When alpha-diplatinum silicide (uniaxial strain ∥ [100]: +1.5%) is calculated with DFT-PBEsol, the calculated band gap is 0.0 eV.

When AgAl (P3m1, No. 156) (same cell size and shape as AgIn) is calculated with BLYP (remark: doubtful), the N(E) within ~0.2 eV of E_F is 0.492 states/eV per atom and the mean Fermi speed is 7.961 10⁵ m/s.

In experiments on YZn (Pm-3m), the volume is 22.90 Å³/atom (diffraction). We ran DFT (r2SCAN) on CsCl-type YZn and found that its average volume per atom is 23 Å^3/atom.

In experiments on unstrained Sn (Fd-3m), the volume is 34.19 Å³/atom (diffraction). We ran DFT (r2SCAN) on alpha-elemental tin (uniaxial strain ∥ [110]: -0.8%) and found that its average volume per atom is 35 Å^3/atom.

We ran PET-OMAD-S (machine-learned potential) on Sc2InN3 (I4/mmm) and found that its bulk elastic modulus is 191 GPa.

We ran MACE-MPA-0 (machine-learned potential) on MAX-phase Ti₂CGe (uniaxial strain ∥ [0001]: +1.5%) and found that its E(ε) − E(0) is 1.614 meV per atom and its longitudinal stress in uniaxial tension (+) or compression (−) is 2.711 GPa.

We ran PET-MAD-S 1.6 (machine-learned potential) on ordered Ta₀.₅Nb₀.₅B (P-6m2, No. 187) and found that its E_f is -0.2 eV/atom.

We ran vdW-DF-cx on TaWSi (P3m1) and found that its average volume per atom is 16 Å^3/atom.

We ran EAM (force field) on CoAgAl₃ (P3m1, No. 156) and found that its elastic stiffness c11 is 63.39 GPa, its elastic stiffness c12 is 90.91 GPa, its elastic stiffness c13 is 62.53 GPa, its elastic stiffness c33 is 147.0 GPa and its elastic stiffness c44 is 10.08 GPa.

When NaLi2P (Fm-3m) is calculated with DFT (LDA), the calculated minimum direct band gap is 2.531 eV.

As measured, unstrained Nb3Sb (Pm-3n) has a volume of 18.24 Å³/atom (diffraction). We ran DFT (r2SCAN) on A15 Nb₃Sb (uniaxial strain ∥ [001]: -2.4%) and found that its average volume per atom is 18 Å^3/atom.

In experiments on Ta3Sn (Pm-3n), the volume is 18.36 Å³/atom (diffraction). We ran DFT (r2SCAN) on Ta₃Sn (Pm-3n, No. 223) and found that its average volume per atom is 19 Å^3/atom.

We ran DFT-PBE on GaScN2 (P3m1) (on the lattice of GaAlN2) and found that its calculated band gap is 3.2 eV.

We ran mBJ on O3-NaCoO2 (R-3m) (+1% biaxial strain in the (0001) plane) and found that its electron effective mass m* is 1.85 m₀.

We ran DFT (LDA) on delafossite copper scandium oxide (R-3m, No. 166) and found that its elastic stiffness c33 is 432.4 GPa, its elastic stiffness c44 is 18.28 GPa, its Poisson's ratio (Voigt–Reuss–Hill average) is 0.366, its polycrystalline P-wave velocity is 6.863 km/s, its isotropic aggregate V_S is 3.158 km/s and its Debye temperature Θ_D from the average sound velocity is 461.1 K.

When Li2ClF (P4/mmm) is calculated with DFT-PBEsol, the ρ_calc is 2.242 g/cc, the average nearest-neighbor distance is 2.297 Å, the mean interatomic distance between fluorine and its 6 nearest neighbouring atoms is 2.330 Å and the mean interatomic distance between chlorine and its 6 nearest neighbouring atoms is 2.330 Å.